Simulation summary

| Compound | Space group | Case | expt. | Functional | Remark | Result |
|---|---|---|---|---|---|---|
| MgCo3O4 (magnesium cobalt oxide) | Amm2, #38 | - | - | PET-OMat-S (machine-learned potential) | not the ground state; without LO-TO splitting | highest-frequency Γ mode without LO–TO splitting 561 1/cm |
| PbHgS2 (lead mercury sulfide) | R3m, #160 | - | - | HSE06@PBE | - | calculated Eg^dir 1.749 eV |
| Pt2PdNiSi4 | Pm | - | - | DFT-LDA | doubtful: it includes the strain energy of another functional's geometry | E_form -0.65 eV/atom |
| Cd4Te3S | Cm, #8 | - | - | GGA-PBEsol | - | hole conductivity effective mass (directional harmonic mean) 0.140 m_e |
| Mo4SSe7 | P3m1 | -0.5% biaxial strain in the (0001) plane | - | GGA-PBE | - | hole conductivity effective mass (directional harmonic mean) 1.122 m_e |
| ZnCd3Te4 (zinc cadmium telluride) | P-43m, #215 | - | - | GGA-PBE | - | lowest optical phonon frequency at Γ (imaginary shown as negative) -76.27 1/cm |
| ε-cobalt monosilicide | - | - | - | revPBE | - | cell volume per atom 11.0 Å3/atom |
| Ag2GaAlS4 | Ama2 | - | - | GGA-PBEsol | - | mass per unit volume 4.355 g/cm³; average distance from each atom to its closest neighbor 2.297 Å; lattice parameter a 7.843 Å; lattice parameter b 7.958 Å; c 10.77 Å |
| TaNbVSi6 (tantalum niobium vanadium silicide) | P2, #3 | - | - | PET-OMat-S (machine-learned potential) | without LO-TO splitting | highest-frequency Γ mode without LO–TO splitting 417 1/cm |
| Ba2ZrTiO6 (barium zirconium titanium oxide) | P4mm, #99 | - | - | rigid-ion Morse (force field) | doubtful | cell volume per atom 13.8 Å3/atom |
| YGa3O6 (yttrium gallium oxide) | R3, #146 | -3% biaxial strain in the (0001) plane, other dimensions held | - | GGA-PBE | - | electron effective mass 0.30 m_e |
| MgZnO2 (magnesium zinc oxide) | R-3m, #166 | +1.5% biaxial strain in the (0001) plane, other dimensions held | - | GGA-PBE | without LO-TO splitting | highest-frequency Γ mode without LO–TO splitting 502 1/cm |
| Ga2AsSb | Pmc21, #26 | -2% uniaxial strain along [100] | unstrained GaAs0.5Sb0.5 (alloy, F-43m): band gap = 0.81 eV | mBJ | - | calculated Eg^dir 0.484 eV |
| K2TaNbO6 (potassium tantalum niobium oxide) | Amm2, #38 | -1.5% biaxial strain in the (001) plane | - | GGA-PBEsol | - | first-shell Nb bond distance (max.) 2.205 Å; ε⊥ (normal to the (001) plane) 1.577 % |
| HgPbSSe | R3m, #160 | - | - | HSE06@PBE | - | calculated band gap Eg 0.86 eV |
| Ca3GeSe4 | Pm-3m, #221 | - | - | GGA-PBE | - | hole conductivity effective mass (directional harmonic mean) 0.089 m_e |
| BaFe2ZrO6 (barium iron zirconium oxide) | R3, #146 | - | - | GGA-PBE | - | mass per unit volume 5.706 g/cm³; average distance from each atom to its closest neighbor 2.041 Å; lattice parameter a 5.507 Å; c 14.50 Å; average Ba-site bond length (3 nearest neighbors) 2.620 Å |
| NbTa5 intermetallic | Cmmm, #65 | - | - | PET-OMAD-S (machine-learned potential) | - | cell volume per atom 17.7 Å3/atom |
| In2PAs | P3m1 | - | - | PET-OMat-S+D3(BJ) (machine-learned potential) | - | incompressibility 58 GPa |
| cubic Cs3Sb | Fm-3m | -3% uniaxial strain along [110] | - | PBE+rVV10L | - | electron effective mass 0.15 m_e |
| AlInSeTe | P3m1, #156 | +0.8% biaxial strain in the (0001) plane | - | rev-vdW-DF2 | - | calculated band gap Eg 0.36 eV |
| rock-salt zinc oxide | - | - | ZnO (P63mc): longitudinal speed of sound = 6350 m/s, Debye temperature = 415 K; ZnO (zincite, P63mc): transverse speed of sound = 2.803 km/s (polycrystal, 298 K, 99% dense, ultrasonic interferometry) | rigid-ion Morse (force field) | - | vL (polycrystal) 6.784 km s⁻¹; vt (polycrystal) 3.912 km s⁻¹; θD from elastic constants 620.4 K |
| V4TlMn3O12 (vanadium thallium manganese oxide) | Im-3, #204 | - | - | PBE+U | - | E_form -2.14 eV/atom |
| BaSrSi4 (barium strontium silicide) | P2/m, #10 | - | - | GGA-PBEsol | - | minimum first-shell coordination distance d_min of Ba 3.193 Å; first-shell Ba bond distance (max.) 3.255 Å |
| Mg3CdO4 (magnesium cadmium oxide) | Pm-3m, #221 | -1.5% biaxial strain in the (111) plane | - | GGA-PBE | doubtful | hole conductivity effective mass (directional harmonic mean) 0.725 m_e |
| Y4TiMn3O14 (yttrium titanium manganese oxide) | R-3m, #166 | - | - | r2SCAN meta-GGA | - | highest spin magnetic moment among all atomic sites 2.960 μB |
| Li4Sb3Br3 | Cm, #8 | - | - | PET-OMAD-S (machine-learned potential) | - | E_form -0.85 eV/atom |
| NiLaBN | P4/nmm, #129 | +1.6% biaxial strain in the (110) plane | - | CHGNet 0.3.0 (machine-learned potential) | - | E_strain 3.673 meV atom⁻¹; mean in-plane stress (negative in compression) 2.424 GPa |
| Ta2Mo3Co3 intermetallic | Amm2, #38 | - | - | GGA-PBEsol | doubtful: it includes the strain energy of another functional's geometry | E_form 0.15 eV/atom |
| gallium arsenide (GaAs) | - | -1.6% biaxial strain in the (001) plane | unstrained GaAs (F-43m): volume = 22.59 Å³/atom (diffraction) | GFN1-xTB (tight binding) | - | cell volume per atom 23.7 Å3/atom |
| yttrium scandate (YScO3) | P3m1, #156 | - | - | GGA-PBE | - | cell volume per atom 12.6 Å3/atom |
| hexagonal cadmium telluride | P63mc, #186 | - | CdTe (F-43m): Poisson's ratio = 0.4; CdTe (zincblende, F-43m): longitudinal speed of sound = 3.4 km/s (300 K), transverse speed of sound = 1.7 km/s (300 K) | GGA-PBE | - | elastic tensor component C13 22.40 GPa; elastic tensor component C33 61.86 GPa; elastic tensor component C44 11.01 GPa; Hill-averaged Poisson ratio 0.335; vL (polycrystal) 3.085 km s⁻¹; vt (polycrystal) 1.538 km s⁻¹ |